DFT results

crystal; symmetry; system; method; result; experiment
Co4Mn2GaSi; No. 129; 2 + 2 superlattice; DFT (PBEsol); "density 8.408 g/cm³; mean distance to the nearest neighbour 2.403 Å; lattice constant a 3.947 Å; lattice constant c 11.24 Å; mean distance from Ga to its 8 nearest neighbours 2.450 Å; mean distance from Si to its 8 nearest neighbours 2.397 Å"; -
PdPtZn2O4; No. 166; 1 + 1 superlattice; DFT (r2SCAN); "density 8.962 g/cm³; mean distance to the nearest neighbour 1.952 Å; lattice constant a 2.954 Å; lattice constant c 36.50 Å; mean distance from Pd to its 2 nearest neighbours 1.940 Å; mean distance from Pt to its 2 nearest neighbours 1.924 Å"; -
SnGeSi6; No. 17; 2 + 2 superlattice; hybrid DFT (HSE06); "density 3.407 g/cm³; mean distance to the nearest neighbour 2.392 Å; lattice constant a 5.606 Å; lattice constant b 11.18 Å; lattice constant c 5.597 Å; mean distance from Ge to its 4 nearest neighbours 2.437 Å"; -
Zr6Ga2CN; No. 12; 1 + 1 superlattice; DFT (r2SCAN); "density 6.768 g/cm³; mean distance to the nearest neighbour 2.400 Å; lattice constant a 11.46 Å; lattice constant b 3.410 Å; lattice constant c 8.946 Å; β of the conventional cell 90.31 °"; -
OsRuAl4; No. 14; 2 + 2 superlattice; DFT (r2SCAN); "density 7.950 g/cm³; mean distance to the nearest neighbour 2.566 Å; lattice constant a 8.300 Å; lattice constant b 7.962 Å; lattice constant c 5.047 Å; β of the conventional cell 90.02 °"; -
Nb2IrPtSi2; No. 26; 1 + 1 superlattice; DFT (r2SCAN); "density 11.64 g/cm³; mean distance to the nearest neighbour 2.486 Å; lattice constant a 3.791 Å; lattice constant b 7.336 Å; lattice constant c 6.457 Å; mean distance from Pt to its 4 nearest neighbours 2.450 Å"; -
CoIrAl2; P4/mmm; 1 + 1 superlattice; DFT (PBEsol); "density 10.26 g/cm³; mean distance to the nearest neighbour 2.498 Å; lattice constant a 2.921 Å; lattice constant c 5.790 Å; mean distance from Co to its 8 nearest neighbours 2.473 Å; mean distance from Ir to its 8 nearest neighbours 2.574 Å"; -
Nb2V2Pt; No. 10; 1 + 1 superlattice; DFT (r2SCAN); "density 10.34 g/cm³; mean distance to the nearest neighbour 2.647 Å; lattice constant a 5.229 Å; lattice constant b 4.400 Å; lattice constant c 6.880 Å; β of the conventional cell 101.5 °"; -
TiWSi2O8; No. 25; 2 + 2 superlattice; DFT (r2SCAN); "density 6.170 g/cm³; mean distance to the nearest neighbour 1.791 Å; lattice constant a 6.137 Å; lattice constant b 6.171 Å; lattice constant c 5.910 Å; mean distance from W to its 6 nearest neighbours 1.987 Å"; -
ZrTiO4 (zirconium titanate); No. 119; 1 + 1 superlattice; hybrid DFT (HSE06); "density 4.402 g/cm³; mean distance to the nearest neighbour 1.977 Å; lattice constant a 3.882 Å; lattice constant c 10.17 Å; mean distance from Ti to its 6 nearest neighbours 1.971 Å; mean distance from Zr to its 6 nearest neighbours 2.074 Å"; ZrTiO4 (orthorhombic, Pbcn): density 5.06 g/cm³
AlGaSSe2; Pmm2; 2 + 2 superlattice; hybrid DFT (HSE06); "density 3.441 g/cm³; mean distance to the nearest neighbour 2.297 Å; lattice constant a 6.999 Å; lattice constant b 6.999 Å; lattice constant c 11.30 Å; mean distance from Ga to its 4 nearest neighbours 2.398 Å"; -
ZrSnPt2S2Se6; No. 6; 1 + 1 superlattice; r2SCAN+D3(BJ); "density 6.860 g/cm³; mean distance to the nearest neighbour 2.500 Å; lattice constant a 6.292 Å; lattice constant b 3.723 Å; lattice constant c 11.95 Å; β of the conventional cell 100.2 °"; -
Li4Ag; No. 87; -; DFT (r2SCAN); "density 2.663 g/cm³; mean distance to the nearest neighbour 2.813 Å"; -
Fe3Ru; P63/mmc; -; DFT (r2SCAN); "density 10.29 g/cm³; mean distance to the nearest neighbour 2.438 Å; lattice constant a 5.029 Å; lattice constant c 3.960 Å; mean distance from Ru to its 12 nearest neighbours 2.501 Å"; -
Sc4BC; No. 115; 2 + 2 superlattice; DFT (r2SCAN); "density 2.951 g/cm³; mean distance to the nearest neighbour 2.329 Å; lattice constant a 6.788 Å; lattice constant c 9.900 Å; mean distance from C to its 6 nearest neighbours 2.302 Å; mean distance from B to its 6 nearest neighbours 2.389 Å"; -
CrCoGa; No. 107; -; DFT (PBEsol); "density 8.690 g/cm³; mean distance to the nearest neighbour 2.428 Å; lattice constant a 2.611 Å; lattice constant c 10.13 Å; mean distance from Ga to its 12 nearest neighbours 2.578 Å"; -
CrFeIr2; No. 10; 2 + 2 superlattice; DFT (PBEsol); "density 16.41 g/cm³; mean distance to the nearest neighbour 2.530 Å; lattice constant a 4.536 Å; lattice constant b 2.647 Å; lattice constant c 8.296 Å; β of the conventional cell 90.23 °"; -
Mo2C; P-3m1; -; DFT (r2SCAN); "density 9.038 g/cm³; mean distance to the nearest neighbour 2.111 Å; lattice constant a 3.052 Å; lattice constant c 4.644 Å; mean distance from Mo to its 3 nearest neighbours 2.111 Å"; density 9.06 g/cm³ (Mo2C type, hexagonal, x-ray), a = 3.002, c = 4.729 Å (Mo2C type, pseudohexagonal)
Heusler Co2MnSi; Fm-3m; -; DFT (PBEsol); "density 7.764 g/cm³; mean distance to the nearest neighbour 2.407 Å; lattice constant a 5.560 Å; mean distance from Si to its 8 nearest neighbours 2.407 Å"; a = 5.654 Å
Nb3Tl; No. 223; -; DFT (r2SCAN); "density 10.63 g/cm³; mean distance to the nearest neighbour 2.740 Å; lattice constant a 5.324 Å; mean distance from Tl to its 12 nearest neighbours 2.976 Å"; a = 5.297 Å (diffraction)
Ba2CPNIBr; No. 8; 1 + 1 superlattice; DFT (r2SCAN); "density 3.833 g/cm³; mean distance to the nearest neighbour 2.389 Å; lattice constant a 9.547 Å; lattice constant b 5.089 Å; lattice constant c 9.746 Å; β of the conventional cell 99.84 °"; -
HfPtCo4; No. 216; -; DFT (PBEsol); "density 13.54 g/cm³; mean distance to the nearest neighbour 2.486 Å; lattice constant a 6.687 Å; mean distance from Co to its 6 nearest neighbours 2.364 Å"; -
ScCoBC; Pmm2; 3 + 3 superlattice; DFT (PBEsol); "density 4.918 g/cm³; mean distance to the nearest neighbour 1.841 Å; lattice constant a 3.209 Å; lattice constant b 4.584 Å; lattice constant c 17.45 Å; mean distance from C to its nearest neighbour 1.382 Å"; -
Ta6GaPt; No. 200; -; DFT (r2SCAN); "density 16.23 g/cm³; mean distance to the nearest neighbour 2.649 Å; lattice constant a 5.169 Å; mean distance from Ta to its 14 nearest neighbours 3.004 Å"; -
PtMn2Ni2; No. 85; 2 + 2 superlattice; DFT (r2SCAN); "density 12.25 g/cm³; mean distance to the nearest neighbour 2.428 Å; lattice constant a 5.652 Å; lattice constant c 7.171 Å; mean distance from Ni to its 12 nearest neighbours 2.543 Å; mean distance from Mn to its 12 nearest neighbours 2.510 Å"; -
Er2Ir3Ga; No. 166; -; DFT (PBEsol); "density 15.69 g/cm³; mean distance to the nearest neighbour 2.692 Å; lattice constant a 5.457 Å; lattice constant c 12.07 Å; mean distance from Er to its 16 nearest neighbours 3.133 Å"; -
K2TaNbO6; No. 160; 1 + 1 superlattice; hybrid DFT (HSE06); "density 5.828 g/cm³; mean distance to the nearest neighbour 2.086 Å; lattice constant a 5.648 Å; lattice constant c 13.86 Å; mean distance from Nb to its 6 nearest neighbours 1.998 Å; mean distance from Ta to its 6 nearest neighbours 2.004 Å"; -
Sr3Ca3Sn2O; P-3m1; 2 + 2 superlattice; DFT (PBEsol); "density 4.165 g/cm³; mean distance to the nearest neighbour 2.689 Å; lattice constant a 7.086 Å; lattice constant c 11.67 Å; mean distance from Ca to its nearest neighbour 2.407 Å; mean distance from Sr to its nearest neighbour 2.522 Å"; -
Ir3NiAu; No. 10; 1 + 1 superlattice; DFT (r2SCAN); "density 19.33 g/cm³; mean distance to the nearest neighbour 2.695 Å; lattice constant a 4.699 Å; lattice constant b 2.740 Å; lattice constant c 11.21 Å; β of the conventional cell 97.66 °"; -
Zn2STe; I-42d; -; hybrid DFT (HSE06); "density 5.006 g/cm³; mean distance to the nearest neighbour 2.442 Å; lattice constant a 5.784 Å; lattice constant c 11.52 Å; mean distance from Zn to its 4 nearest neighbours 2.508 Å"; -
MgIrRuCoC; No. 25; 2 + 2 superlattice; DFT (PBEsol); "density 10.62 g/cm³; mean distance to the nearest neighbour 2.101 Å; lattice constant a 3.752 Å; lattice constant b 4.023 Å; lattice constant c 8.047 Å; mean distance from Ru to its 2 nearest neighbours 2.003 Å"; -
SrCaAgMg; No. 6; 1 + 1 superlattice; DFT (r2SCAN); "density 3.299 g/cm³; mean distance to the nearest neighbour 3.085 Å; lattice constant a 6.578 Å; lattice constant b 4.652 Å; lattice constant c 9.157 Å; β of the conventional cell 111.0 °"; -